We ran CHGNet 0.3.0 (machine-learned potential) on Ag$_{3}$CuCo$_{2}$Sn$_{2}$ (space group Amm2) (uniaxially strained by +1.5% along [100]) and found that its E$_{strain}$ is 0.919 meV per atom and its uniaxial stress σ (positive in tension) is 1.165 GPa.
We ran GGA-PBEsol on Fe$_{2}$Co$_{5}$Ni (space group P4/mmm) (uniaxially strained by -1% along [001]) and found that its mean density of states in a window of roughly ±0.2 eV centred on E$_{F}$ is 1.115 states/eV per atom, its near-E$_{F}$ spin polarization is -59.75 %, its max. atomic spin moment m$_{s}$ is 2.339 μ_B, its E$_{strain}$ is 0.692 meV per atom and its uniaxial stress σ (positive in tension) is -1.844 GPa.
We ran PET-OMat-S (machine-learned potential) on MnAg$_{3}$ (space group Cmmm) (remark: not the ground state) and found that its V/N is 17.3 Å^3/atom.
We ran PBE+D3(BJ) on Sn4S5Se3 (space group Cm) (Cm order with 54% unlike pairs) and found that its V/N is 23.7 Å^3/atom.
Experiment gives BN (P-6m2) an optical gap of 6.04 eV (deep-UV cryogenic micro-photoluminescence of the exciton). We ran GGA-PBEsol on BN (space group P-6m2) and found that its computed band gap is 4.24 eV.
We ran GGA-PBE on Co$_{4}$GeTi (space group P-6m2) and found that its D$_{calc}$ is 8.360 g/cm^3, its mean distance to the closest neighbouring atom is 2.387 Å, its lattice parameter along the a axis is 4.049 Å, its c-axis length is 4.984 Å and its mean distance between the titanium site and the 11 closest atoms is 2.536 Å.
We ran GGA-PBEsol on Mo$_{6}$PtAl (space group P-4m2) (uniaxially strained by -3% along [100]) and found that its mean density of states in a window of roughly ±0.4 eV centred on E$_{F}$ is 0.723 states/eV per atom, its E$_{strain}$ is 19.64 meV per atom and its uniaxial stress σ (positive in tension) is -14.10 GPa.
When HfNb$_{4}$C$_{2}$N$_{3}$ (space group R3m) is calculated with PET-MAD-S 1.6 (machine-learned potential), the compression modulus is 268 GPa.
We ran r²SCAN on TiCo$_{2}$Ni (space group P4/mmm) ((100)-plane biaxial strain: -1.6%) (remark: doubtful) and found that its mean density of states in a window of roughly ±0.2 eV centred on E$_{F}$ is 0.640 states/eV per atom, its average electron speed at the Fermi level is 2.862 10⁵ m/s, its near-E$_{F}$ spin polarization is -86.32 % and its max. atomic spin moment m$_{s}$ is 1.245 μ_B.
We ran GGA-PBEsol on Cd$_{4}$S$_{2}$SeTe (space group Pm) (under 1 GPa) and found that its V/N is 27.3 Å^3/atom.
When W2TeO9 (space group Cmmm) is calculated with GGA-PBE, the V/N is 15.1 Å^3/atom.
In the lab, NbS2 (P-3m1) shows a = 3.42, c = 5.938 Å (film, 293 K, synchrotron powder XRD). In the lab, NbS2 (rhombohedral, R3m) shows a density of 4.4 g/cm³ (298 K). We ran PBE+D3(BJ) on NbS$_{2}$ (space group P-3m1) and found that its lattice parameter along the a axis is 3.317 Å, its c-axis length is 5.727 Å, its D$_{calc}$ is 4.777 g/cm^3 and its mean distance to the closest neighbouring atom is 2.467 Å.